compound & space group & system & theory & result & lab value \\
\hline
K2NiF4-type Sr₂TiO₄ & - & - & Boltzmann equation in r2SCAN & avg. lattice thermal conductivity (LTC) at 300 K with the r2SCAN meta-GGA 6 W/(m K) & Sr2TiO4 (I4/mmm): thermal conductivity = 2.9 W/(m K) (film, 200 nm, along c, 295 K, time-domain thermoreflectance) \\
TbAgSe₂ & P2₁2₁2₁ & temperature: 300 & Boltzmann equation in r2SCAN & avg. lattice thermal conductivity (LTC) at 300 K with the r2SCAN meta-GGA 0.80 W/(m K); minimum over directions of the lattice thermal conductivity κl at 300 K from r2SCAN Boltzmann transport 0.75 W/(m K); lattice thermal conductivity anisotropy ratio κ_max/κ_min at 300 K (BTE, r2SCAN) 1.15; average relative linewidth ⟨Γ/ω⟩ at 300 K from the r2SCAN phonon Boltzmann equation 5.6 %; off-diagonal fraction κOD/κL at 300 K (BTE, r2SCAN) 26 % & - \\
GaRhO₃ & P6₃/mmc & temperature: 300 & Boltzmann equation in r2SCAN & avg. lattice thermal conductivity (LTC) at 300 K with the r2SCAN meta-GGA 65.1 W/(m K); minimum over directions of the lattice thermal conductivity κl at 300 K from r2SCAN Boltzmann transport 32.47 W/(m K); lattice thermal conductivity anisotropy ratio κ_max/κ_min at 300 K (BTE, r2SCAN) 2.51; average relative linewidth ⟨Γ/ω⟩ at 300 K from the r2SCAN phonon Boltzmann equation 0.5 %; off-diagonal fraction κOD/κL at 300 K (BTE, r2SCAN) 0.0 % & - \\
TbAgTe₂ & P2₁2₁2₁ & temperature: 300 & Boltzmann equation in r2SCAN & avg. lattice thermal conductivity (LTC) at 300 K with the r2SCAN meta-GGA 0.75 W/(m K); minimum over directions of the lattice thermal conductivity κl at 300 K from r2SCAN Boltzmann transport 0.71 W/(m K); lattice thermal conductivity anisotropy ratio κ_max/κ_min at 300 K (BTE, r2SCAN) 1.08; average relative linewidth ⟨Γ/ω⟩ at 300 K from the r2SCAN phonon Boltzmann equation 6.4 %; off-diagonal fraction κOD/κL at 300 K (BTE, r2SCAN) 26 % & - \\
ZnThN₂ & P6₃/mmc & temperature: 300 & Boltzmann equation in r2SCAN & avg. lattice thermal conductivity (LTC) at 300 K with the r2SCAN meta-GGA 19.7 W/(m K) & - \\
PbZr(AsO₄)₂ & I4̄ & temperature: 300 & Boltzmann equation in r2SCAN & avg. lattice thermal conductivity (LTC) at 300 K with the r2SCAN meta-GGA 2.23 W/(m K) & - \\
LiCoSe₂ & P3̄m1 & - & Boltzmann equation in r2SCAN & avg. lattice thermal conductivity (LTC) at 300 K with the r2SCAN meta-GGA 8.56 W/(m K) & - \\
layered LiRhO₂ & - & temperature: 300 & Boltzmann equation in r2SCAN & avg. lattice thermal conductivity (LTC) at 300 K with the r2SCAN meta-GGA 6.4 W/(m K); minimum over directions of the lattice thermal conductivity κl at 300 K from r2SCAN Boltzmann transport 2.84 W/(m K); lattice thermal conductivity anisotropy ratio κ_max/κ_min at 300 K (BTE, r2SCAN) 2.88; average relative linewidth ⟨Γ/ω⟩ at 300 K from the r2SCAN phonon Boltzmann equation 6.2 %; off-diagonal fraction κOD/κL at 300 K (BTE, r2SCAN) 5 % & - \\
CsGaOBr₂ & Pbcm & temperature: 300 & Boltzmann equation in r2SCAN & avg. lattice thermal conductivity (LTC) at 300 K with the r2SCAN meta-GGA 0.74 W/(m K); minimum over directions of the lattice thermal conductivity κl at 300 K from r2SCAN Boltzmann transport 0.39 W/(m K); lattice thermal conductivity anisotropy ratio κ_max/κ_min at 300 K (BTE, r2SCAN) 3.53; average relative linewidth ⟨Γ/ω⟩ at 300 K from the r2SCAN phonon Boltzmann equation 3.6 %; off-diagonal fraction κOD/κL at 300 K (BTE, r2SCAN) 15 % & - \\
TiPN₃ & Pmc2₁ & temperature: 300 & Boltzmann equation in r2SCAN & avg. lattice thermal conductivity (LTC) at 300 K with the r2SCAN meta-GGA 32.1 W/(m K); minimum over directions of the lattice thermal conductivity κl at 300 K from r2SCAN Boltzmann transport 20.33 W/(m K); lattice thermal conductivity anisotropy ratio κ_max/κ_min at 300 K (BTE, r2SCAN) 2.63; average relative linewidth ⟨Γ/ω⟩ at 300 K from the r2SCAN phonon Boltzmann equation 1.0 %; off-diagonal fraction κOD/κL at 300 K (BTE, r2SCAN) 1 % & - \\
BaZr(BO3)2 & R-3 & temperature: 300 & Boltzmann equation in r2SCAN & avg. lattice thermal conductivity (LTC) at 300 K with the r2SCAN meta-GGA 2.11 W/(m K) & - \\
La₄O₂N₂Se & R3m & temperature: 300 & Boltzmann equation in r2SCAN & avg. lattice thermal conductivity (LTC) at 300 K with the r2SCAN meta-GGA 4.4 W/(m K) & - \\